| Crystal | Symmetry | System | Functional | Result | lab value |
|---|---|---|---|---|---|
| HfTa2C3 | P-3m1 | (0001) biaxial strain, ε = -2.4% | GGA-PBE | lattice constant a 3.128 Å; lattice constant c 7.977 Å; density 14.16 g/cm³; mean distance to the nearest neighbour 2.231 Å; shortest distance from Hf to its first shell of neighbours 2.283 Å; longest distance from Hf to its first shell of neighbours 2.283 Å | - |
| DyMn12B6 | R-3m | - | GGA-PBE | lattice constant a 9.535 Å; lattice constant c 7.457 Å | - |
| SiSn | I-4m2 | under 6 GPa pressure | GGA-PBEsol | lattice constant a 5.192 Å; lattice constant c 2.908 Å; density 6.220 g/cm³; mean distance to the nearest neighbour 2.696 Å; shortest distance from Sn to its first shell of neighbours 2.696 Å; longest distance from Sn to its first shell of neighbours 2.908 Å | - |
| SrInGe | Pnma | +2% uniaxial strain along [100] | GGA-PBEsol | lattice constant a 7.659 Å; lattice constant b 4.445 Å; lattice constant c 9.337 Å; density 5.747 g/cm³; mean distance to the nearest neighbour 2.954 Å; shortest distance from Sr to its first shell of neighbours 3.248 Å | - |
| MgHg3SeTe3 | P4/mmm | - | GGA-PBEsol | lattice constant a 5.935 Å; lattice constant c 5.887 Å; density 8.710 g/cm³; mean distance to the nearest neighbour 2.944 Å | - |
| Ga2TeSe | P-3m1 | +1.2% biaxial strain in the (0001) plane | PBE+D3(BJ) | lattice constant a 3.981 Å; lattice constant c 32.33 Å; density 5.181 g/cm³; mean distance to the nearest neighbour 2.524 Å; shortest distance from Te to its first shell of neighbours 2.652 Å; longest distance from Te to its first shell of neighbours 2.653 Å | - |
| HfZrO4 | P-4m2 | [001] axis strained uniaxially by -1.6% | GGA-PBE | lattice constant a 3.611 Å; lattice constant c 5.171 Å; density 8.218 g/cm³; mean distance to the nearest neighbour 2.078 Å; shortest distance from Hf to its first shell of neighbours 2.073 Å; longest distance from Hf to its first shell of neighbours 2.073 Å | - |
| MgYCr3O8 | Cm | - | PBE+U | lattice constant a 10.32 Å; lattice constant b 5.948 Å; lattice constant c 5.058 Å; β of the conventional cell 90.60 ° | - |
| YPb3 | Pm-3m | - | DFT-LDA | lattice constant a 4.759 Å; density 10.94 g/cm³; mean distance to the nearest neighbour 3.365 Å | a = 4.814 Å (diffraction) |
| ScAlO3 | R32 | - | GGA-PBEsol | lattice constant a 5.064 Å; lattice constant c 13.57 Å; density 3.965 g/cm³; mean distance to the nearest neighbour 1.956 Å; shortest distance from O to its first shell of neighbours 1.911 Å; longest distance from O to its first shell of neighbours 2.009 Å | ScAlO3 (perovskite, Pnma): density = 4.28 g/cm³ |
| In2GeSiO7 | Cm | (100) biaxial strain, ε = +1.5% | GGA-PBE | lattice constant a 6.620 Å; lattice constant b 8.991 Å; lattice constant c 4.961 Å; density 5.103 g/cm³; mean distance to the nearest neighbour 1.781 Å; shortest distance from In to its first shell of neighbours 2.124 Å | - |
| PbSO3 | P21/m | -2% uniaxial strain along [001] | GGA-PBEsol | lattice constant a 4.487 Å; lattice constant b 5.335 Å; lattice constant c 6.177 Å; density 6.675 g/cm³; mean distance to the nearest neighbour 1.749 Å; shortest distance from S to its first shell of neighbours 1.538 Å | PbSO3 (P21/m): a = 4.542, b = 5.333, c = 6.413 Å (single crystal, X-ray diffraction, on the paper's own axes); unstrained PbSO3 (scotlandite, P21/m): density = 6.456 g/cm³ (calculated from X-ray cell) |
| Nb2CN | R-3m | (0001) biaxial strain, ε = +3.6% | DFT-LDA | lattice constant a 3.221 Å; lattice constant c 29.44 Å; density 7.978 g/cm³; mean distance to the nearest neighbour 2.218 Å; shortest distance from Nb to its first shell of neighbours 2.207 Å; longest distance from Nb to its first shell of neighbours 2.246 Å | - |
| AuAg7InSn | Pm | - | GGA-PBEsol | lattice constant a 5.077 Å; lattice constant b 3.076 Å; lattice constant c 11.72 Å; density 10.84 g/cm³; mean distance to the nearest neighbour 2.853 Å; β of the conventional cell 97.05 ° | - |
| WTiV2Si4 | Pmm2 | (100) biaxial strain, ε = -2.25% | GGA-PBEsol | lattice constant a 3.114 Å; lattice constant b 7.632 Å; lattice constant c 4.521 Å; density 6.892 g/cm³; mean distance to the nearest neighbour 2.501 Å; shortest distance from V to its first shell of neighbours 2.467 Å | - |
| gamma-TeO2 | P2_12_12_1 | (001) biaxial strain, ε = -1.5% | GGA-PBE | lattice constant a 4.409 Å; lattice constant b 5.034 Å; lattice constant c 8.899 Å; density 5.367 g/cm³; mean distance to the nearest neighbour 1.901 Å; shortest distance from O to its first shell of neighbours 1.881 Å | TeO2 (P212121): a = 4.351, b = 4.898, c = 8.576 Å (diffraction, on the paper's own axes); unstrained TeO2 (tetragonal 422, P41212): density = 5990 kg/m³ |
| HfTiS4 | P-3m1 | -1.2% uniaxial strain along [0001] | PBE+D3(BJ) | lattice constant a 3.496 Å; lattice constant c 11.14 Å; density 4.996 g/cm³; mean distance to the nearest neighbour 2.476 Å; shortest distance from Ti to its first shell of neighbours 2.438 Å; longest distance from Ti to its first shell of neighbours 2.438 Å | - |
| MnCoPdNi | Pmmm | (100) biaxial strain, ε = -3% | GGA-PBE | lattice constant a 3.829 Å; lattice constant b 3.603 Å; lattice constant c 3.606 Å; density 9.312 g/cm³; mean distance to the nearest neighbour 2.549 Å; shortest distance from Mn to its first shell of neighbours 2.549 Å | - |
| defect chalcopyrite CdAl2Te4 | I-4 | - | GGA-PBE | lattice constant a 6.284 Å; lattice constant c 11.94 Å; density 4.768 g/cm³; mean distance to the nearest neighbour 2.691 Å; shortest distance from Cd to its first shell of neighbours 2.874 Å; longest distance from Cd to its first shell of neighbours 2.874 Å | a = 6.011, c = 12.21 Å (defect chalcopyrite (uncertain), 298 K), density = 5.1 g/cm³ (defect chalcopyrite, structure uncertain) |
| Na6MnSi3P | P6_3mc | - | GGA-PBE | lattice constant a 9.382 Å; lattice constant c 7.048 Å | - |
| CoGaO3 | Cmcm | - | PBE+U | lattice constant a 3.135 Å; lattice constant b 5.558 Å; lattice constant c 12.04 Å | - |
| MoCo | R-3m | (0001) biaxial strain, ε = -1.5% | GGA-PBE | lattice constant a 2.633 Å; lattice constant c 13.08 Å; density 9.821 g/cm³; mean distance to the nearest neighbour 2.633 Å; shortest distance from Mo to its first shell of neighbours 2.633 Å; longest distance from Mo to its first shell of neighbours 2.658 Å | - |
| Y4As2Te3 | P-43m | - | r²SCAN | lattice constant a 7.002 Å; density 4.297 g/cm³; mean distance to the nearest neighbour 2.934 Å | - |
| In4GaSb5 | Imm2 | [001] axis strained uniaxially by -2.4% | r²SCAN | lattice constant a 4.618 Å; lattice constant b 23.08 Å; lattice constant c 6.313 Å; density 5.615 g/cm³; mean distance to the nearest neighbour 2.761 Å; shortest distance from Ga to its first shell of neighbours 2.660 Å | - |